Compound	Symmetry	System	observed	Theory	Theoretical band gap [eV]
monoclinic Na2Te5	C2/m	-	-	hybrid DFT (HSE06)	0.48
rhombohedral ZnNaSeH	R-3m	-0.75% biaxial strain in the (11-20) plane	-	hybrid DFT (HSE06)	3.30
monoclinic Mo2NbHf	Pm	on the lattice of TiNbMo2	-	DFT (PBEsol)	0.00
BaLaZn2Sn2	P-3m1	-	-	DFT (LDA)	0.00
Al7PAs5Sb	R3m	-	-	hybrid DFT (HSE06)	1.03
In4S4TeSe	Imm2	-	-	DD-r2SCANH	3.07
triclinic HfTeSe2S2	P-1	-	-	HSE06+D3(BJ)	1.07
monoclinic AlBN2	Pc	+1.5% uniaxial strain along [001]	-	hybrid DFT (HSE06)	3.93
tetragonal ordered Ba0.75Ca0.25S	P4/mmm	on the lattice of Ba3CaSe4	-	DD-RSH-CAM	4.03
2H-SnS2	P-3m1	at 4.5 GPa	SnS2 (P-3m1) at ambient pressure: band gap = 2.14 eV (300 K, optical absorption)	DFT (LDA)	0.59
tetragonal MgBaO2	P4/nmm	-	-	DD-r2SCANH	5.39
monoclinic ordered Hf0.75Ti0.25O2	C2/m	-	-	vdW-DF-cx	2.52
orthorhombic SnTe	Pnma	at 3 GPa	SnTe (NaCl type, Fm-3m) at ambient pressure: band gap = 0.18 eV (at L)	rev-vdW-DF2	0.00
tetragonal SnMnRb2S4	I-42m	-	-	hybrid DFT (HSE06)	3.06
orthorhombic NbInO4	Cmmm	-	-	GW (G0W0@PBEsol)	3.56
Ruddlesden–Popper CdCs2Cl4	I4/mmm	-	CdCs2Cl4 (Ruddlesden-Popper n=1, I4/mmm): optical gap = 4.91 eV (nanostructure, 11 nm, diffuse reflectance UV-vis)	BEEF-vdW	3.14
cubic ZnPdZrMg	F-43m	-	-	HSEsol+SOC	0.00
orthorhombic SnPdPt2	Pmmm	on the lattice of Pt2PdAl	-	hybrid DFT (HSE06)	0.00
orthorhombic GaCd2PN4	Pmn21	on the lattice of Cd2InPN4	-	MGGAC	0.96
orthorhombic LuAcTe3	Cmcm	-	-	TASK	1.14
tetragonal Rh6WV	P4/mmm	-	-	optB86b-vdW	0.00
wurtzite-stannite Cu2HgGeS4	Pmn21	-	band gap = 1.6 eV (high-temperature orthorhombic)	DFT (r2SCAN)	0.36
half-Heusler LiCdP	F-43m	-	band gap = 1.3 eV (half-Heusler)	HSEsol	1.44
tetragonal Al3NiCoTi	I4/mmm	-	-	DFT (LDA)	0.00